Simulation summary

Calculations on rhombohedral SnTe (R-3m) with r²SCAN+rVV10 yield a volume of 34 Å³ per atom. In the lab, SnTe (Fm-3m) shows a volume of 31.55 Å³/atom (diffraction).
With DFT (PBEsol), we obtain for Ge9C (R3m) (on the lattice of Si9C) (remark: without LO-TO splitting) a maximum zone-center phonon frequency (no LO-TO splitting) of 684 cm⁻¹.